DFT results

With r²SCAN, we obtain for the (11-23) surface plane of Ni3C (R-3c, #167) (NSP calculation) a surface formation energy of 2.08 J/m^2.

Calculations on FeSn2 (P6222) with r²SCAN yield a volume of 19.6 Å3/atom. In the lab, FeSn2 (I4/mcm) shows a volume of 18.97 Å³/atom (diffraction).

With r²SCAN, we obtain for the (21-31) surface plane of Mo2C (P-31m, #162) a surface formation energy of 2.90 J/m^2.

Calculations on Cd2AsBr (I-42d, #122) with r²SCAN+rVV10 yield a shear modulus of 8 GPa and an E of 23 GPa.

Calculations on the (111) surface of Rb2Zn5As4 (Cmcm) with r²SCAN yield a surface formation energy of 0.44 J/m^2.

Calculations on HfTaFe4 (P-3m1) with r²SCAN yield a maximum local magnetic moment of 2.56 Bohr magnetons, a magnetisation μ_0M of 1.10 T, a magnitude of the spin polarization at the Fermi level of 32 % and an energetic preference for ferromagnetism over the lowest-lying alternative ordering of 88 meV per magnetic atom.

Calculations on Li3MoO4 (Pmmn, #59) with r²SCAN yield a theoretical density of 3.69 g/cc, an energy relative to competing phases of 26 meV atom⁻¹, a cohesive energy E_c of 4.96 eV per atom and a D(E_F) of 0.11 per eV per atom.

Calculations on MgGa2O4 (P21/c) with r²SCANh yield an electronic dielectric constant of 3.11, a lowest optical phonon frequency at Γ of 53 cm^-1 and a highest phonon frequency at Γ with the non-analytical term correction of 786 cm^-1.

Calculations on NaAlPH (P3m1, #156) with r²SCAN+rVV10 yield a heat of formation of -0.56 eV per atom.

Calculations on Fe2Co3Si (P-3m1, #164) (pH: 7) with a Pourbaix diagram (r²SCAN, with tabulated energies of ions and oxides) yield a ΔG_pbx (pH 7, 1.23 V) of 3.84 eV per atom, a dissolved plus gaseous atom fraction on an O- and H-free basis (pH = 7, E = 1.23 V) of 17 % and a PBR based on oxygen-containing solid products (pH 7, 1.23 V) of 2.1.

Calculations on DyTiFe5Co6 (Imm2, #44) with r²SCAN yield a volume of 12.8 Å3/atom.

Calculations on RaY2F8 (C2/m) (temperature: 300, mass of: Ra, mass: 137.3) with Boltzmann equation in r²SCAN, with Ra's mass set to 137.3 yield a κ_l,avg (300 K, BTE, r2SCAN, mass of one element modified) of 3.23 W/(m·K), a phonon thermal conductivity κ_ph in the highest-κ direction at 300 K, from the Boltzmann equation with r2SCAN and a modified mass for one element of 3.76 W/(m·K), a smallest principal component of the lattice thermal conductivity tensor at 300 K from the Boltzmann transport equation with r²SCAN and a modified mass for one element of 2.91 W/(m·K), a κ_lat anisotropy ratio (max/min) at 300 K from the r2SCAN phonon BTE with mass substitution on a single element of 1.29, an isotopically pure average lattice thermal conductivity at 300 K (r2SCAN, BTE, one element's mass changed) of 3.23 W/(m·K) and a mean relative phonon linewidth at 300 K (BTE, r2SCAN, one element's mass changed) of 3.10 %.

With HSE06, we obtain for RbAg2Sc3Te6 (C2/m, #12) a theoretical smallest direct band-gap energy E_g,dir of 1.42 eV.

Calculations on TeSe5 (C2, #5) with perturbation theory (r²SCAN) yield an optical dielectric constant (AMSET input) of 12.8.

With DD-RSH-CAM with spin-orbit coupling, we obtain for sinnerite (Cu6As4S9) a theoretical E_g^dir − E_g (DD-RSH-CAM) of 0.02 eV.

Calculations on Mg4NiIn (Immm, #71) with the RPA on formation and cohesion (on r²SCAN's orbitals) (remark: from fcc In) yield a compound formation energy from RPA total energies of -0.12 eV per atom.